Simulation summary

formula, space group, case, theory, remark, result, lab value
Cr2 Te3, P-31c, -, DFT (PBEsol), -, theoretical band gap 0.0 eV, -
rhombohedral Sb, R-3m, -2% biaxial strain in the (0001) plane, SevenNet-0 (machine-learned potential), without LO-TO splitting, top optical phonon 144 cm⁻¹, "unstrained Sb (rhombohedral beta-antimony, R-3m): highest zone-centre phonon = 150.1 cm⁻¹ (Raman microscopy)"